PW91 gives B2 AuZn (space group Pm-3m, no. 221) an atomic volume of 16 Å³/atom. Experiment gives AuZn (Pm-3m) a volume of 16.23 Å³/atom (diffraction).
SevenNet-0+D3(BJ) (machine-learned potential) predicts that orthorhombic BaCuO₃Sr (space group Imm2, no. 44) has a shear modulus (VRH average) of 46.17 GPa and a Young's modulus (Voigt–Reuss–Hill average) of 119.1 GPa.
DFT (PBEsol) predicts that monoclinic CHfNTi (space group Pm, no. 6) (ε_[001] = +0.8%, uniaxial) has an atomic volume of 11 Å³/atom.
MACE-MPA-0 (machine-learned potential) predicts that tetragonal BaCaHf₂O₆ (space group P4mm, no. 99) (ordered P4mm structure with 67% unlike-atom pairs) (remark: doubtful: the cell is unstable against strain in DFT) has a shear modulus (VRH average) of 54.33 GPa, a Young's modulus (Voigt–Reuss–Hill average) of 144.5 GPa, a Hill-averaged Poisson ratio of 0.330, a speed of sound (longitudinal, polycrystalline) of 5.454 km/s, a S-wave velocity of the polycrystalline material of 2.746 km/s and a Debye temperature from elastic constants of 375.7 K.
DFT (PBEsol) gives cubic CsMnF3 (space group Pm-3m) (remark: not the ground state) a net spin moment of 1.0 μB/atom.
r2SCAN meta-GGA gives tetragonal Al₂LaO₆Y (space group I-42m, no. 121) (uniaxial [001] strain of -4.5%, laterally clamped) a m_e* of 0.60 mₑ.
DFT (PBE) predicts that a sheet of GeS (-1.2% biaxial strain in its plane) (remark: doubtful: it relaxed to a cell whose proportions differ from the given one's by over 8%) has a m_e* of 0.26 mₑ.
DFT (PBE) gives orthorhombic ReSe₃TeW (space group Imm2, no. 44) (remark: doubtful: it includes the strain energy of another functional's geometry) a formation energy of -0.1 eV/atom.
DFT (PBEsol) gives cubic MgO₈Sc₄Zn (space group F-43m, no. 216) a m_e* of 0.56 mₑ.
rSCAN predicts that a two-dimensional (2D) nanosheet of S₃SeW₂ (remark: doubtful) has an ionization potential of 6.0 eV.
rSCAN gives orthorhombic RhRu₇ (space group Amm2, no. 38) ([001], [100] shear strain component = +3.6%) an electronic density of states near the Fermi level (within about 0.2 eV) of 0.829 states/eV per atom.
DFT-LDA predicts that trigonal Cu₂GaO₄Sc (space group P-3m1, no. 164) (remark: doubtful: it includes the strain energy of another functional's geometry) has a formation energy of -2.1 eV/atom.
r2SCAN meta-GGA gives hexagonal CuSbSr (space group P6₃/mmc, no. 194) (+3% isotropic strain within the (0001) plane) an ε_zz (z normal to the (0001) plane) of -2.000 %.
DFT-LDA predicts that tetragonal AsGa₃Sb₂ (space group I-4m2, no. 119) has a formation energy of -0.2 eV/atom.
DFT (PBEsol) predicts that monoclinic Hf₂O₈TiV (space group P2, no. 3) has a largest local spin magnetic moment μ_spin of 0.935 μ_B.
DFT (PBEsol) predicts that LuScTaNbO8 (space group P2) (+1.5% biaxial strain in the (010) plane) (remark: doubtful) has a directionally averaged hole effective mass (harmonic mean) of 2.250 mₑ.
PET-OMAD-S (machine-learned potential) predicts that tetragonal AsPPbZn₂ (space group P4mm, no. 99) has a minimum optical phonon frequency ω_min at the Γ point (imaginary modes negative) of 33.51 1/cm.
DFT-LDA gives tetragonal GePdTi (space group P4/nmm, no. 129) (remark: doubtful: it includes the strain energy of another functional's geometry) a formation energy of -0.5 eV/atom.
DFT (PBE) gives monoclinic GeP₈Si₅ (space group Pm, no. 6) (-3% isotropic strain within the (010) plane) a cell parameter a of 9.319 Å, a lattice parameter b of 3.647 Å, a lattice parameter c of 9.342 Å, a ρ_calc of 2.776 g/cc, an average nearest-neighbor distance ⟨d_NN⟩ of 2.223 Å and a minimum first-shell distance around Ge of 2.295 Å.
r2SCAN meta-GGA gives hcp La ((0001) in-plane biaxial strain of +1.6%, no out-of-plane cell relaxation) (remark: doubtful) a Fermi-surface average of v_F of 3.411 10⁵ m/s.
revPBE gives rhombohedral AlGa₂O₆Sc (space group R3, no. 146) a formation energy of -2.3 eV/atom.
DFT (PBEsol) gives cubic IrSi (space group Pm-3m, no. 221) (remark: without LO-TO splitting) an ω_max(Γ) of 190 1/cm.
DFT (PBE) predicts that orthorhombic GaRhZr₂ (space group Pmmm, no. 47) (remark: doubtful: it includes the strain energy of another functional's geometry) has a formation energy of -0.6 eV/atom.
DFT (PBEsol) predicts that monoclinic As₂MoP₂W (space group Cm, no. 8) (ε_[001] = -1%, uniaxial) has an atomic volume of 16 Å³/atom.